Calculated properties

formula; symmetry; theory; remark; computed electronic band gap [eV]; observed
orthorhombic Ga₃SrY; Cmcm; r2SCAN meta-GGA; -; 0.0; -
rhombohedral Mg₄MnN₈Nb₃; R-3m; HSE06 hybrid DFT; -; 0.0; -
monoclinic AuRhSe₄; C2/m; HSE06 hybrid DFT; -; 0.0; -
orthorhombic CrGd₂O₇Sb; Imma; HSE06 hybrid DFT; -; 3.3; -
monoclinic Ba₃Bi₄Ca₂; C2/m; HSE06 hybrid DFT; -; 0.0; -
Cs3Sm2AcTe6; C2/m; HSE06 hybrid DFT; 4f levels left out; 2.1; -
Li8ThSe6; R-3; r2SCAN meta-GGA; -; 3.5; -
cyanochroite (K₂Cu(SO₄)₂·6H₂O); -; HSE06 hybrid DFT; -; 4.5; -
orthorhombic Ba₃CCl₄O₃; Pnma; r2SCAN meta-GGA; -; 5.4; -
monoclinic CaPRbS₄; P2₁/m; HSE06 hybrid DFT; -; 3.8; -
monoclinic AgF₈GaHg₂; C2/m; HSE06 hybrid DFT; -; 1.7; -
orthorhombic P₃Se₈Ta₂; Pbam; HSE06 hybrid DFT; -; 0.0; -
orthorhombic Ba₃Si₅; Cmcm; r2SCAN meta-GGA; -; 0.0; -
monoclinic SSc₄Te₅; C2/m; HSE06 hybrid DFT; -; 0.0; -
Bi12VO20; I23; HSE06 hybrid DFT; -; 0.0; -
tetragonal Pt₆Rh₂Sn; P4₂/mnm; HSE06 hybrid DFT; -; 0.0; -
monoclinic MgMn₃O₁₄P₄; P2₁/c; HSE06 hybrid DFT; -; 5.0; -
monoclinic Rb₂SmTe₄Y; P2/m; HSE06 hybrid DFT; 4f levels left out; 1.9; -
monoclinic C₁₄H₁₂BrNO₂; Pc; HSE06 hybrid DFT; -; 2.9; -
Ba3CrNb2O9; P-3m1; HSE06 hybrid DFT; -; 0.0; -
orthorhombic BaPt₅Si₃; Cmcm; HSE06 hybrid DFT; -; 0.0; -
Sc4SiTe2S; P2/m; HSE06 hybrid DFT; -; 0.0; -
K3OsBr2F6; C2/m; HSE06 hybrid DFT; -; 2.1; -
tetragonal Ba₃S₇Zr₂; I4/mmm; HSE06 hybrid DFT; -; 1.2; Ba3S7Zr2 (P42/mnm): band gap 1.28 eV (single crystal, 295 K, photoluminescence peak)
orthorhombic F₆K₂O₃Ta₂; Pnma; r2SCAN meta-GGA; -; 4.5; -
tetragonal Fe₂PdRh₉; P4/mmm; r2SCAN meta-GGA; -; 0.0; -
Sr2CoPdO6; P-1; HSE06 hybrid DFT; -; 1.2; -
monoclinic BiNpRb₂Se₄; P2/m; HSE06 hybrid DFT; -; 1.9; -
orthorhombic KNpS₃Zn; Cmcm; HSE06 hybrid DFT; -; 1.7; -
rhombohedral ErPm₃S₈Tl₄; R-3m; HSE06 hybrid DFT; 4f levels left out; 2.1; -
Y2Sb; P4/nmm; r2SCAN+rVV10; -; 0.0; -
monoclinic AgAs₂CuO₆; C2/c; HSE06 hybrid DFT; -; 1.4; -